Calculated properties

According to DFT (PBEsol), rhombohedral SrSc$_{2}$NbO$_{6}$ in R32 (at 6 GPa) has a cell volume per atom of 12.0 Å³ per atom.
According to PBE+D3(BJ), orthorhombic Mg$_{7}$PbSe$_{6}$Te$_{2}$ in Amm2 has an electron effective mass m* of 0.57 m₀.
According to DFT (PBEsol), YSc2InN4 in I-4m2 (-1% uniaxial strain along [110]) has a unit-cell parameter a of 4.609 angstrom, a lattice parameter c of 9.266 angstrom, a D$_{calc}$ of 5.899 g/cm³, a mean NN distance of 2.241 angstrom, a smallest first-neighbour distance of yttrium of 2.307 angstrom and a longest Y–X distance (X = first-shell neighbor) of 2.395 angstrom.
At the DFT (PBE) level, orthorhombic LiZr$_{2}$NiIn in Cmmm (-0.5% biaxial strain in the (001) plane) shows an out-of-plane strain normal to (001) of 0.549 %.
According to DFT (r2SCAN), monoclinic In$_{4}$SiO$_{8}$ in C2/m (at 1.5 GPa) has a cell volume per atom of 12.7 Å³ per atom.
According to DFT (PBEsol), an ultrathin sheet of SiV$_{2}$MoO$_{10}$ (+3% uniaxial strain in its plane, at right angles to a shortest lattice vector) has an ionization potential of 8.22 eV.
At the SevenNet-l3i5 (machine-learned potential) level, tetragonal NaCrN$_{2}$ in I$\bar{4}$2d (-0.8% biaxial strain in the (001) plane) shows an E$_{strain}$ of 0.380 meV/atom and a mean in-plane stress σ$_{∥}$ (positive = tensile) of -0.575 GPa.
According to SevenNet-0 (machine-learned potential), tetragonal BaTiO3 in P4mm (-3% biaxial strain in the (100) plane) has an E$_{strain}$ of 15.20 meV/atom and a mean in-plane stress σ$_{∥}$ (positive = tensile) of -6.415 GPa.
At the DFT (PBE) level, cubic SrZrO$_{3}$ in Pm$\bar{3}$m (on the lattice of SrTiO3) shows a calculated band-gap energy of 3.62 eV.
According to DFT (PBEsol), CuAu-ordered Ga$_{0.5}$Al$_{0.5}$N (-1.5% biaxial strain in the (110) plane) has a unit-cell parameter a of 3.144 angstrom, a lattice parameter c of 4.356 angstrom, a D$_{calc}$ of 4.813 g/cm³, a mean NN distance of 1.900 angstrom, a smallest first-neighbour distance of nitrogen of 1.887 angstrom and a longest N–X distance (X = first-shell neighbor) of 1.939 angstrom.
At the DFT (PBEsol) level, TiNbW2Co8 in P3m1, trigonal (under biaxial strain of +1.5% in the (11-20) plane) shows a unit-cell parameter a of 4.685 angstrom, a lattice parameter c of 7.671 angstrom, a D$_{calc}$ of 11.31 g/cm³, a mean NN distance of 2.430 angstrom, a smallest first-neighbour distance of titanium of 2.701 angstrom and a longest Ti–X distance (X = first-shell neighbor) of 2.895 angstrom.
According to DFT (PBE), Li2FeTe2 in P-4m2 (spins alternating (100) planes) (remark: doubtful) has a N(E) within ~0.4 eV of E$_{F}$ of 0.617 states/eV per atom.
At the DFT (r2SCAN) level, B6N5As in Cm (at 4 GPa) shows a unit-cell parameter a of 10.04 angstrom, a unit-cell parameter b of 2.676 angstrom, a lattice parameter c of 6.498 angstrom, a D$_{calc}$ of 4.154 g/cm³, a mean NN distance of 1.600 angstrom and a smallest first-neighbour distance of arsenic of 1.853 angstrom.
According to GFN1-xTB (tight binding), rhombohedral Si$_{2}$CGe in R3m (+0.8% biaxial strain in the (0001) plane) has a cell volume per atom of 16.8 Å³ per atom.
According to DFT (PBEsol), rhombohedral YZnGaO$_{4}$ in R3m (+0.8% biaxial strain in the (10-10) plane) has a lattice parameter c of 25.23 angstrom, a D$_{calc}$ of 5.543 g/cm³, a mean NN distance of 1.988 angstrom, a smallest first-neighbour distance of zinc of 1.969 angstrom, a longest Zn–X distance (X = first-shell neighbor) of 2.043 angstrom and an out-of-plane strain normal to (10$\bar{1}$0) of -0.821 %.
At the hybrid DFT (HSE06) level, CuGaSeTe in I212121 shows a calculated minimum direct band gap of 1.265 eV. Experiment gives CuGaSeTe (I-42d) a band gap of 1.5 eV (film, optical transmittance and reflectance).
According to DFT (r2SCAN), tetragonal ordered AlSb$_{0.5}$As$_{0.5}$ in P$\bar{4}$m2 has a cell volume per atom of 26.1 Å³ per atom.
According to MACE-MPA-0 (machine-learned potential), monoclinic ScInO$_{2}$Se in P2/m has a Voigt–Reuss–Hill shear modulus of 39.27 GPa and an isotropic Young's modulus in the Voigt–Reuss–Hill (VRH) scheme of 100.3 GPa.
According to DFT (r2SCAN), B1 CaO has a Voigt–Reuss–Hill shear modulus of 82.11 GPa, an isotropic Young's modulus in the Voigt–Reuss–Hill (VRH) scheme of 199.7 GPa, a c$_{11}$ of 234.6 GPa, a c$_{12}$ of 58.39 GPa and a c$_{44}$ of 78.35 GPa. Experimentally, it has a shear modulus of 81 GPa, a Young's modulus of 200 GPa (ceramic), a C11 of 226.2 GPa (298 K, quoted from Dragoo and Spain), a C12 of 58.1 GPa (Brillouin scattering) and a C44 of 81 GPa (single crystal, single-crystal ultrasonics).
According to GFN1-xTB (tight binding), a sheet of WSe2 (+4% biaxial strain in its plane) has an E$_{strain}$ of 35.78 meV/atom and an average in-plane stress σ$_{2D}$ (+ tensile, − compressive) of 4.254 N/m.
According to PBE+D3(BJ), LiH2N in Pccn has a D$_{calc}$ of 1.344 g/cm³, a mean NN distance of 1.287 angstrom, a unit-cell parameter a of 3.329 angstrom, a unit-cell parameter b of 3.736 angstrom, a lattice parameter c of 9.129 angstrom and a d$_{min}$(Li–any atom) of 2.061 angstrom. In the lab, LiH2N (tetragonal, I-4) shows a density of 1.18 g/cm³.
At the DFT (LDA) level, trigonal SrCd$_{2}$PSb in P3m1 shows a cell volume per atom of 25.1 Å³ per atom.
At the WC level, hcp Ru shows a N(E) within ~0.2 eV of E$_{F}$ of 0.782 states/eV per atom and a ⟨v$_{F}$⟩ of 6.913 10⁵ m/s.
According to DFT (r2SCAN), monoclinic Pt$_{5}$Pd$_{2}$NiSi$_{8}$ in Pm (+2.4% uniaxial strain along [010], other dimensions held) has a calculated band-gap energy of 0.00 eV.
At the DFT (PBEsol) level, orthorhombic ordered Sn$_{0.25}$Si$_{0.75}$C in Amm2 (-0.8% uniaxial strain along [100]) shows a lowest q = 0 optical phonon frequency ν$_{opt}$ (minus sign if imaginary) of 151.2 cm-1.
According to DFT (PBEsol), orthorhombic ordered Cd$_{0.75}$Zn$_{0.25}$S in Cmmm (on the lattice of Cd3ZnSe4) (remark: doubtful: the gap is so narrow that the bands may be inverted) has a directional harmonic mean hole mass ⟨1/m$_{h}$*⟩⁻¹ of 0.670 m₀.
According to PBE+U, EuPd2Zn2Al in P6/mmm has a cell volume per atom of 18.8 Å³ per atom.
According to HSEsol, ScAlO3 in R3 (R3 order with 50% unlike pairs) has a calculated band-gap energy of 6.21 eV.
According to RPBE, cubic Rb$_{2}$LiMoF$_{6}$ in Fm$\bar{3}$m has a largest single-site spin moment (m$_{max}$) of 3.007 Bohr magnetons.
According to rev-vdW-DF2, monoclinic MoVSn$_{2}$Se$_{8}$ in Pm (+1.6% biaxial strain in the (001) plane, other dimensions held) has a mean NN distance of 2.603 angstrom, a smallest first-neighbour distance of vanadium of 2.453 angstrom and a longest V–X distance (X = first-shell neighbor) of 2.620 angstrom.
At the DFT (PBE) level, hexagonal Mn$_{2}$SbPb in P$\bar{6}$m2 shows a cell volume per atom of 21.4 Å³ per atom.
According to DFT (r2SCAN), B2AlAsSb2 in P3m1 has a cell volume per atom of 19.8 Å³ per atom.